According to DFT-HSE06, CdHgSTe (P3m1) (+2% biaxial strain in the (0001) plane) has a calculated Eg of 0.00 eV.
In experiments on NiSi (Pnma) at ambient pressure, the band gap is 0 eV (a metal, no gap). According to DFT-PBEsol, NiSi (Pmmn) (at 8 GPa) has a calculated Eg of 0.00 eV.
According to HSE06@PBE, W₃MoSe₈ (P-6m2) has a calculated Eg of 1.34 eV.
According to DFT (LDA), L12 Ni3Fe (Pm-3m) (+1% uniaxial strain along [001], other dimensions held) has a calculated Eg of 0.00 eV.